Computed values

| compound | space group | system | experiment | method | remark | result |
|---|---|---|---|---|---|---|
| Gd2In | P63/mmc | - | - | HISS | - | net magnetization 5.1 μB per atom |
| Ti3TeSe | Cmcm | - | - | rMS-RPBEl | doubtful: it includes the strain energy of another functional's geometry | heat of formation -0.7 eV/atom |
| TaW2Nb | Pm | - | - | r2SCAN+SOC | - | heat of formation 0.0 eV/atom |
| wurtzite CdO | - | - | CdO (Fm-3m): optical gap = 2.5 eV (direct) | HSE06 | - | theoretical band-gap energy 1.1 eV |
| TiHf$_{2}$B$_{6}$ | P6/mmm, no. 191 | - | - | r2SCAN-L | - | mean atomic volume 9 Å^3/atom |
| BaSr$_{2}$CdTe$_{4}$ | Cmmm, no. 65 | - | - | r2SCAN | - | mean atomic volume 37 Å^3/atom |
| ZnCu4Er | No. 216 | keeping the ScCu4Zn lattice | - | HSE06 | - | net magnetization 0.5 μB per atom |
| Fe2NiSi | F-43m | - | - | PET-OMat-S (machine-learned potential) | - | lowest optical-branch frequency at the BZ center (negative for an imaginary mode) 217.0 cm^-1 |
| RbInC$_{2}$O$_{6}$ | R$\bar{3}$, no. 148 | - | - | PBEsol | - | G$_{Hill}$ 21.83 GPa; VRH-averaged elastic modulus E 57.28 GPa; second-order elastic constant C$_{11}$ 109.2 GPa; second-order elastic constant C$_{12}$ 36.51 GPa; second-order elastic constant C$_{13}$ 34.90 GPa |
| Au$_{2}$Tl$_{2}$I$_{3}$Br$_{5}$ | P1, no. 1 | (001)-plane biaxial strain: +3% | - | r2SCAN+rVV10 | - | mean atomic volume 36 Å^3/atom |
| MgIn2GeN4 | I-42m | - | - | HSE12 | without LO-TO splitting | highest-frequency Γ mode without LO–TO splitting 726 cm^-1 |
| Ti4SiSn | C2/m | - | - | HSE12s | - | density of electronic states g(E) within roughly 0.2 eV on either side of the Fermi level 0.667 states/eV per atom |
| FeNbVO$_{6}$ | P1, no. 1 | - | - | PBEsol | - | density of electronic states g(E) within roughly 0.2 eV on either side of the Fermi level 0.429 states/eV per atom; near-E$_{F}$ spin polarization -99.95 %; largest on-site spin moment 3.359 μB |
| Ti$_{2}$GaC | R3m, no. 160 | - | - | r2SCAN | - | mean atomic volume 14 Å^3/atom |
| MgZnS$_{2}$ | Pna2$_{1}$, no. 33 | (001)-plane biaxial strain: +1% | - | r2SCAN | without LO-TO splitting | highest-frequency Γ mode without LO–TO splitting 356 cm^-1 |
| Hf$_{2}$Zr$_{4}$BC$_{3}$ | C2, no. 5 | - | - | PET-OMAD-S (machine-learned potential) | - | incompressibility 142 GPa |
| CsRbLi$_{2}$Te$_{2}$ | P4mm, no. 99 | - | - | r2SCAN+D4 | - | static dielectric constant κ 8 |
| ScGaAl2N4 | Cmmm | - | - | PET-OMAD-S (machine-learned potential) | - | mean atomic volume 9 Å^3/atom |
| Sr$_{2}$Zn$_{3}$Al$_{5}$ | P$\bar{4}$m2, no. 115 | - | - | PBEsol | - | incompressibility 59 GPa |
| Na$_{2}$CaCl$_{4}$ | Cmmm, no. 65 | - | - | HISS+SOC | - | theoretical band-gap energy 7.4 eV |
| Ca$_{2}$MgS$_{3}$ | P$\bar{3}$m1, no. 164 | - | - | LDA | - | theoretical smallest direct gap 3.164 eV |
| In3Al2P4Sb | Imm2 | - | - | r2SCAN | - | theoretical smallest direct gap 1.020 eV |
| Fe$_{2}$Co$_{3}$Ge | P$\bar{3}$m1, no. 164 | -3% axial strain in the [0001] direction | - | r2SCAN+rVV10 | - | mean atomic volume 11 Å^3/atom |
| Mg$_{2}$SiO$_{4}$ | I$\bar{4}$2d, no. 122 | under 6 GPa | Mg2SiO4 (Pnma) at ambient pressure: volume = 10.31 Å³/atom (77 K, diffraction) | PET-OMAD-S (machine-learned potential) | - | mean atomic volume 10 Å^3/atom |
| LiSeSbS | Pm, no. 6 | shear strain of +1.5% between the [001] and [010] directions | - | r2SCAN | doubtful: the k-points may have missed a band edge, or a crossing of bands | theoretical smallest direct gap 0.306 eV |
| CsRb2Bi3Te2SSe3 | Cm | - | - | LDA | doubtful: it includes the strain energy of another functional's geometry | enthalpy of mixing ΔH$_{mix}$ from the Cm end members Cs$_{3}$Bi$_{3}$Te$_{2}$SSe$_{3}$ and Rb$_{3}$Bi$_{3}$Te$_{2}$SSe$_{3}$ 1.911 meV atom⁻¹ |
| ZrTi$_{5}$O$_{3}$ | P31m, no. 157 | - | - | PBEsol | - | density of electronic states g(E) within roughly 0.2 eV on either side of the Fermi level 0.362 states/eV per atom |
| Al$_{2}$PSb | Cm, no. 8 | lattice parameters set to Ga$_{2}$PSb values | - | HSE06 | - | theoretical smallest direct gap 1.504 eV |
| CoCu$_{5}$ | P4/mmm, no. 123 | +0.75% axial strain in the [001] direction | - | PBEsol+DMFT | - | largest paramagnetic-state d-shell local moment at long times 1.177 μB; max. d-shell μ$_{inst}$ 1.674 μB; quasiparticle mass enhancement 1/Z 3.110 |
| Nb$_{3}$Te$_{2}$ | I4/mmm, no. 139 | (001)-plane biaxial strain: +2% | - | r2SCAN+D3(BJ) | - | mean atomic volume 23 Å^3/atom |
| tetragonal perovskite BaPbO$_{3}$ | - | - | - | LDA | - | heat of formation -2.1 eV/atom |
| Zn$_{4}$STe$_{3}$ | P3m1, no. 156 | - | - | PBEsol | - | incompressibility 54 GPa |